Simulation summary

We ran r²SCAN on WO3 [Cmcm, No. 63] (+3.6% [001] uniaxial strain) and found that its uniaxial tensile stress (negative in compression) is 14.10 GPa.

When SiSe2 [P6_222, No. 180] is calculated with GGA-PBE, the volume per atom is 32.7 Å³ per atom. In the lab, SiSe2 (Ibam) shows a volume of 28.25 Å³/atom (diffraction).

We ran LDA on a 2D slab of ordered Cd0.5Zn0.5Cl2 and found that its calculated smallest valence-to-conduction band gap at the same k-point is 3.906 eV.

We ran PBEsol+SOC on Zr2CN [P4/mmm, No. 123] (biaxial ε_∥ = +3%, (100) plane) and found that its average DOS within approximately ±0.2 eV of the Fermi level is 0.267 states/eV per atom and its Fermi velocity averaged over the Fermi surface is 7.738 10⁵ m/s.

We ran GGA-PBE on NiO [Cmc2_1, No. 36] and found that its net magnetization is 0.00 μB per atom.

We ran GGA-PBEsol on ordered PbS0.5Se0.5 [P4/mmm, No. 123] and found that its volume per atom is 27.1 Å³ per atom.

When Zr3C2N [P6_3/mcm, No. 193] is calculated with PET-OMat-S (machine-learned potential), the wavenumber of the lowest-lying optical phonon at the Brillouin zone centre (negative if imaginary) is 191.0 cm-1.

We ran GGA-PBE on K5BaCrAs4 [Cc, No. 9] and found that its volume per atom is 33.9 Å³ per atom.